At the AM05 level, Z phase (NbCrN) shows a volume of 11 Å³/atom. In experiments on it, the volume is 11.36 Å³/atom (diffraction).
At the r2SCAN level, orthorhombic InAlGa2P2Bi2 (No. 38) shows a formation energy of -0.2 eV/atom.
At the PET-MAD-S 1.6 (machine-learned potential) level, orthorhombic V2MoAl (No. 40) shows a lowest optical phonon at the zone centre (negative if imaginary) of 138.7 cm⁻¹.
At the PBEsol level, monoclinic TaWZr2C4 (No. 10) shows a calculated band gap of 0.0 eV.
According to PBEsol, wurtzite-kesterite Ag2ZnSiS4 (ε = -3% along [001], all other strain components zero) has a lowest optical phonon at the zone centre (negative if imaginary) of 33.94 cm⁻¹.
According to AM05, tetragonal Sc2MnFeAu8 (No. 139) has a density of states within about 0.4 eV of the Fermi level of 0.540 states/eV per atom, a spin polarisation near the Fermi level of -30.69 % and a largest spin moment on one atom of 4.072 μB.
At the HSE06 level, monoclinic HfSnSe4 (No. 12) (remark: doubtful: it includes the strain energy of another functional's geometry) shows a formation energy of -0.9 eV/atom.
According to MACE-MPA-0 (machine-learned potential), tetragonal BaPtSnGe2 (No. 107) has a lowest optical phonon at the zone centre (negative if imaginary) of 61.50 cm⁻¹.